Calculated properties

Task: estimate the r²SCAN result for sodium bismuth sulfide (NaBiS$_{2}$) (space group P4/mmm) (pressure: 1 GPa).
Answer: volume 22 Å³/atom

Task: estimate the r²SCAN result for NaLiSn4As4 (space group P2/m).
Answer: volume 25 Å³/atom

Q: What does PET-OMat-S (machine-learned potential) give for AgH$_{2}$N (space group I-4) (pressure: 2 GPa)?
A: The volume is 11 Å³/atom.

Task: estimate the MACE-MPA-0 (machine-learned potential) result for Sn$_{2}$SrNaO$_{6}$ (space group Cmmm) (remark: without LO-TO splitting).
Answer: ω$_{max}$(Γ) 615 cm^-1

Task: estimate the PBE result for IrRu (space group P4/mmm).
Answer: volume 14 Å³/atom

Q: What does r²SCAN give for In$_{4}$GeO$_{8}$ (space group C2/m) (remark: doubtful)?
A: The direction-averaged hole mass m$_{h}$ (harmonic mean) is 5.337 mₑ.

Task: estimate the GFN1-xTB (tight binding) result for AlGaInP$_{3}$ (space group Imm2).
Answer: Θ$_{D}$ (elastic) 354.7 K

Q: What does PET-MAD-S 1.6 (machine-learned potential) give for ordered ZnS$_{0.5}$Te$_{0.5}$ (space group P3m1)?
A: The volume is 24 Å³/atom.

Q: What does EAM (force field) give for Ni$_{4}$PtFe$_{3}$ (space group R-3m)?
A: The min. optical phonon freq. at Γ (imag. as negative) is 97.08 cm^-1.

In experiments on GaS (3-layer polytype, R-3m), the band gap is 2.55 eV (film, room-temperature photoluminescence).
Task: estimate the r2SCANh result for GaS (space group R-3m) (+2.4% biaxial strain in the (0001) plane, other dimensions held).
Answer: computed band gap 1.9 eV

Q: What does r²SCAN give for Li8HfO6 (space group R-3)?
A: The direction-averaged hole mass m$_{h}$ (harmonic mean) is 1.299 mₑ.

Experiment gives unstrained WO3 (P21/c) a volume of 13.22 Å³/atom (diffraction).
Q: What does PBE give for WO3 (space group Pm-3m) (+0.75% biaxial strain in the (110) plane)?
A: The volume is 14 Å³/atom.

Task: estimate the r2SCAN+D3(BJ) result for Mg$_{2}$PBr (space group R3m).
Answer: formation energy -0.9 eV atom⁻¹

Q: What does PBE give for tantalum pentoxide (Ta$_{2}$O$_{5}$) (space group Cmmm) (+1.5% (001) biaxial strain) (remark: without LO-TO splitting)?
A: The ω$_{max}$(Γ) is 771 cm^-1.

Q: What does MACE-MPA-0 (machine-learned potential) give for Ga$_{3}$P$_{2}$As (space group I-4m2) (using the In$_{3}$P$_{2}$As cell parameters)?
A: The G$_{Hill}$ is 28.39 GPa, the E$_{VRH}$ is 55.53 GPa, the C$_{11}$ is 56.97 GPa, the C$_{12}$ is -7.68 GPa, the C$_{13}$ is 3.00 GPa and the C$_{33}$ is 49.12 GPa.

Q: What does PBEsol give for Tl$_{3}$I$_{2}$Br (space group P-6m2)?
A: The computed lowest direct bandgap is 1.544 eV.

Q: What does r²SCAN give for TiFeBiPbO$_{6}$ (space group Imm2) (+1% (001) biaxial strain)?
A: The first-shell Bi bond distance (max.) is 2.278 angstrom and the lattice strain Δd/d$_{0}$ of the (001) planes is -1.905 %.

Q: What does MACE-MPA-0+D3(BJ) (machine-learned potential) give for HfZrS3Se (space group P3m1) (-1% uniaxial strain along [0001])?
A: The min. optical phonon freq. at Γ (imag. as negative) is 24.29 cm^-1.

Task: estimate the PBE result for ordered W$_{0.25}$Mo$_{0.75}$O$_{2}$ (space group Cmmm).
Answer: volume 11 Å³/atom

Q: What does rVV10 give for ordered W$_{0.5}$Mo$_{0.5}$Te$_{2}$ (space group P-6m2) (-1.6% axial strain in the [1-100] direction)?
A: The average lateral strain is 0.368 %.

Task: estimate the PET-OMat-S (machine-learned potential) result for Cu$_{3}$CTe (space group Amm2) (remark: doubtful).
Answer: formation energy 0.6 eV atom⁻¹

Task: estimate the MACE-MPA-0 (machine-learned potential) result for AlInCoRu (space group P4mm).
Answer: volume 14 Å³/atom

Task: estimate the LDA result for Cu4GaNbO8 (space group I-4m2) (remark: doubtful: the run may have ended in a false, metastable or unconverged electronic or spin state).
Answer: density of states N(E) averaged over approximately E$_{F}$ ± 0.4 eV 0.603 states/eV per atom and maximum spin magnetic moment on a single atom 0.000 μ_B

Q: What does LAK give for ordered Si$_{0.5}$Sn$_{0.5}$ (space group P6$_{3}$/mmc) (remark: doubtful: it includes the strain energy of another functional's geometry)?
A: The formation energy is 0.7 eV atom⁻¹.